crystal, symmetry, case, theory, remark, result, experimental value
ZnCrO₄, "Cmcm, orthorhombic", start: r²SCAN, GW (G₀W₀@r2SCAN), -, calculated band gap 3.85 eV, -
Hf2TcRh, Fm-3m, -, DFT-r2SCAN, -, density 13.55 g/cm³; energy above competing phases 12 meV/atom; cohesive energy 6.93 eV/atom; states at Fermi level 0.35 per eV per atom, -
CrOBr₂, "Immm, orthorhombic", -, r2SCAN+rVV10, -, formation energy -1.25 eV per atom, -
Li₂BeF₄, "I4/m, tetragonal", -, r2SCAN+rVV10, -, density 1.73 g/cm³; cohesive energy 4.81 eV/atom, -
CaMoAs₂, "P6₃/mmc, hexagonal", -, DFT-r2SCAN, -, magnetic moment 0.00 μB per atom, -
Y5RuGa, P-1, -, DFT-r2SCAN, -, "spin polarisation of the current, negative for the minority spin 0.0 %; lowest plasma frequency of any direction 1.04 eV; highest plasma frequency of any direction 1.80 eV; resistivity times mean free path 40.9 10⁻¹⁶ Ω m²; resistivity times mean free path, along the best axis 31.6 10⁻¹⁶ Ω m²; resistivity times mean free path, along the worst axis 75.0 10⁻¹⁶ Ω m²", -
ScZrN₂, "P4/mmm, tetragonal", -, DFT-PBEsol, -, formation energy -2.05 eV per atom, -
BaBiSb, P21/m, -, "PBEsol, harmonic", -, "lowest optical phonon at Γ (negative if imaginary) by PBEsol 34 cm⁻¹; highest phonon at Γ without the LO shift by PBEsol 127 cm⁻¹; lowest phonon among the waves that double the cell (negative if imaginary) by PBEsol -11 cm⁻¹; most imaginary phonon (negative, or 0 if there is none) by PBEsol -11 cm⁻¹; top of the phonon spectrum by PBEsol 136 cm⁻¹", -
MgBe₂Cl₆, "C2/m, monoclinic", -, r2SCAN+rVV10, -, density 2.34 g/cm³; energy above competing phases 60 meV/atom; cohesive energy 3.76 eV/atom, -
LuNiCd₅, "C2/m, monoclinic", -, DFT-r2SCAN, -, volume 20.1 Å³ per atom, -
Ba₄CdSn₆, "P-6m2, hexagonal", -, DFT-PBE, -, formation energy -0.57 eV per atom, -
Na₂Zr₃H₄O₅, "R3m, rhombohedral", -, r2SCAN+rVV10, -, formation energy -2.07 eV per atom, -
Mo₃Pt, "P2₁/m, monoclinic", -, time-dependent r2SCAN, -, main peak of electron energy loss by TDDFT 26.0 eV, -
GeSiHI, "P3m1, trigonal", -, DFT-r2SCAN, -, volume 25.2 Å³ per atom, -
YRh₂Si₂, "I4/mmm, tetragonal", -, "PBEsol, quasi-harmonic to first order", -, mean linear thermal expansion at 300 K by PBEsol 7.9 10⁻⁶/K; mean linear thermal expansion from 300 to 1000 K by PBEsol 8.7 10⁻⁶/K; mean Grüneisen parameter at 300 K by PBEsol 1.67; thermal pressure coefficient at 300 K by PBEsol 3.88 MPa/K, -
Na₂CdS₂, "P-3m1, trigonal", -, DFT-r2SCAN, -, formation energy -0.99 eV per atom, -
ThRhGeH, "P-6m2, hexagonal", -, DFT-r2SCAN, -, calculated band gap 0.00 eV, -
AuCl, "P4₂/ncm, tetragonal", -, r2SCAN+rVV10, -, density 7.93 g/cm³; energy above competing phases 20 meV/atom; cohesive energy 2.86 eV/atom, "AuCl (I41/amd): density = 7.8 g/cm³ (293 K, pycnometry), cohesive energy = 526 kJ/mol (heats of formation)"
Na₂CdSiO₄, "Pmn2₁, orthorhombic", -, DFT-r2SCAN, -, formation energy -2.21 eV per atom, -
Ba₅H₂O₂I₄, "Cmcm, orthorhombic", "gap: G0W0, wavelength: 355, thickness: 500", r2SCAN+rVV10 with independent particles and G0W0's gap, -, spread of the onset of absorption between polarisations 0.13 eV; absorption coefficient at 355 nm 0.00 per μm; limiting solar efficiency of a film 500 nm thick 0.0 %; electronic permittivity by independent particles 3.64; Abbe number 32.4, -
HfZrN₂S, "P3m1, trigonal", -, DFT-r2SCAN, -, "hole mass in the heaviest direction 0.58 mₑ; holes' distance to the next band at their edge 1.01 eV; electrons' least distance to the next band, among the states near their edge 1.96 eV; holes' least distance to the next band, among the states near their edge 0.90 eV", -
TaAs, P-6m2, -, "phonons alone in r2SCAN, at 300 K", -, mean free path of electrons at 300 K in r2SCAN 28.2 nm, -
PbI₂, "Pnma, orthorhombic", -, r2SCAN+rVV10, -, formation energy -0.71 eV per atom, PbI2 (P-3m1): formation enthalpy = -175.5 kJ/mol (standard enthalpy quoted from a thermochemical table)
KYI₃, "P6₃, hexagonal", -, r2SCAN+rVV10, -, density 4.13 g/cm³; cohesive energy 3.43 eV/atom; states at Fermi level 0.438 per eV per atom, -
Mn₃SeS₂, "Imm2, orthorhombic", -, HSE06+D3, -, calculated least direct gap 3.40 eV; density 3.85 g/cm³, -
Cs₄PtAu₃, "P-6m2, hexagonal", -, r2SCAN+rVV10, -, volume 38.2 Å³ per atom, -
YSeCl, "Pmmn, orthorhombic", -, derived from perturbation theory for the dielectric response (r2SCAN), -, difference between the two largest principal indices 0.166, -
K₂Nb₄O₁₁, "R3c, rhombohedral", window: 120 400, DFT-r2SCAN, with a line 84% as strong at 151 cm⁻¹, strongest Raman line between 120 and 400 cm⁻¹ 190 cm⁻¹, -
Ti(CN2)2, Pbcn, -, r2SCAN+D4, -, formation energy -0.46 eV per atom, -
Zn2TeS, I-42d, -, DFT-HSE06, -, calculated least direct gap 2.51 eV, -
Na₄Te₃, "R-3m, rhombohedral", -, r2SCAN+rVV10, -, magnetic moment 0.00 μB per atom, -
Ga₂O₃, "Pmn2₁, orthorhombic", -, DFT-r2SCAN, -, density 5.65 g/cm³; cohesive energy 4.86 eV/atom, "Ga2O3 (C2/m): cohesive energy = 4.94 eV per atom (heats of formation); Ga2O3 (α (corundum type), R-3c): density = 6.4762 g/cm³ (297 K, X-ray density)"